ordered In0.25Al0.75P0.25As0.75 (space group Pmm2, orthorhombic), under an applied pressure of 8 GPa
functional: r²SCAN+D3(BJ)-ATM
remark: without LO-TO splitting
highest phonon wavenumber at q = 0 (without LO–TO splitting): 461 cm-1

LiK2Sb (space group F-43m, cubic)
functional: MACE-MPA-0+D3(BJ) (machine-learned potential)
remark: without LO-TO splitting
highest phonon wavenumber at q = 0 (without LO–TO splitting): 234 cm-1

Si6GeC5 (space group P31m, trigonal), applied [1-100]–[0001] shear of +1.5%
functional: r²SCAN
remark: without LO-TO splitting
highest phonon wavenumber at q = 0 (without LO–TO splitting): 814 cm-1

ZrAuCuAl (space group F-43m)
functional: EAM (force field)
remark: without LO-TO splitting
highest phonon wavenumber at q = 0 (without LO–TO splitting): 203 cm-1

W3Ti5 (space group Cmmm, orthorhombic)
functional: PET-MAD-S 1.6 (machine-learned potential)
remark: without LO-TO splitting
highest phonon wavenumber at q = 0 (without LO–TO splitting): 294 cm-1

HgBa2O2Cl2 (space group C2/m, monoclinic), lattice parameters set to Sr2HgO2Cl2 values
functional: r²SCAN
remark: without LO-TO splitting
highest phonon wavenumber at q = 0 (without LO–TO splitting): 626 cm-1

ilmenite-type zinc metatitanate, +0.75% axial strain in the [0001] direction
functional: PBEsol
remark: without LO-TO splitting
highest phonon wavenumber at q = 0 (without LO–TO splitting): 687 cm-1

ruthenium dioxide (RuO2) (space group P42/mnm, tetragonal), ε_biax = -2.25% in the (001) plane
functional: GFN1-xTB (tight binding)
remark: without LO-TO splitting
highest phonon wavenumber at q = 0 (without LO–TO splitting): 597 cm-1
expt.: unstrained RuO2 (rutile, P42/mnm): highest zone-centre phonon = 715 cm⁻¹ (B2g, highest of Raman-active modes only, Raman scattering)

InAuNiPd (space group Pmmm, orthorhombic), ε_biax = -1% in the (001) plane
functional: PBEsol
remark: without LO-TO splitting
highest phonon wavenumber at q = 0 (without LO–TO splitting): 210 cm-1

Ba2SeH2 (space group I4/mmm, tetragonal)
functional: PET-OMat-S+D3(BJ) (machine-learned potential)
remark: without LO-TO splitting
highest phonon wavenumber at q = 0 (without LO–TO splitting): 845 cm-1

V2LuLaO8 (space group I-4m2, tetragonal)
functional: PBEsol
remark: without LO-TO splitting
highest phonon wavenumber at q = 0 (without LO–TO splitting): 899 cm-1

scheelite-type ScVO4 (space group I41/a)
functional: HSEsol
remark: without LO-TO splitting
highest phonon wavenumber at q = 0 (without LO–TO splitting): 881 cm-1
expt.: highest zone-centre phonon = 826.1 cm⁻¹ (powder, Raman)

Mg2AuIn (space group Fm-3m)
functional: LDA
remark: without LO-TO splitting
highest phonon wavenumber at q = 0 (without LO–TO splitting): 224 cm-1

Ni6Zr2HfSc3 (space group C2/m, monoclinic), ε_biax = -1% in the (001) plane
functional: PET-MAD-S 1.6 (machine-learned potential)
remark: without LO-TO splitting
highest phonon wavenumber at q = 0 (without LO–TO splitting): 242 cm-1

Pd2ZrSr (space group P4/mmm, tetragonal)
functional: PBEsol
remark: without LO-TO splitting
highest phonon wavenumber at q = 0 (without LO–TO splitting): 181 cm-1

Ni2HfGe2 (space group I4/mmm)
functional: r²SCAN
remark: without LO-TO splitting
highest phonon wavenumber at q = 0 (without LO–TO splitting): 306 cm-1

ordered Sc0.25Ga0.25Al0.5N (space group P4mm, tetragonal), under an applied pressure of 4 GPa
functional: r²SCAN
remark: without LO-TO splitting
highest phonon wavenumber at q = 0 (without LO–TO splitting): 787 cm-1

Zr3SeS (space group Cmcm, orthorhombic)
functional: r²SCAN
remark: without LO-TO splitting
highest phonon wavenumber at q = 0 (without LO–TO splitting): 290 cm-1

CdIn4Sb4S (space group R3m)
functional: PET-OMat-S (machine-learned potential)
remark: without LO-TO splitting
highest phonon wavenumber at q = 0 (without LO–TO splitting): 269 cm-1

ZrHgSe2 (space group R-3m)
functional: PBEsol
remark: without LO-TO splitting
highest phonon wavenumber at q = 0 (without LO–TO splitting): 256 cm-1

TiVRu2Si4 (space group P4/mmm)
functional: PET-OMat-S (machine-learned potential)
remark: without LO-TO splitting
highest phonon wavenumber at q = 0 (without LO–TO splitting): 369 cm-1

boron phosphide (BP) (space group P-6m2, hexagonal), -3% axial strain in the [1-100] direction
functional: GFN1-xTB (tight binding)
remark: without LO-TO splitting
highest phonon wavenumber at q = 0 (without LO–TO splitting): 975 cm-1
expt.: unstrained BP (zinc blende, F-43m): highest zone-centre phonon = 794 cm⁻¹ (300 K, Raman scattering)

InAlRaTe4 (space group I222, orthorhombic), +2.4% axial strain in the [100] direction
functional: HSE06
remark: without LO-TO splitting
highest phonon wavenumber at q = 0 (without LO–TO splitting): 311 cm-1

Sr3BAsO3 (space group P63/mmc, hexagonal)
functional: PBEsol
remark: without LO-TO splitting
highest phonon wavenumber at q = 0 (without LO–TO splitting): 1231 cm-1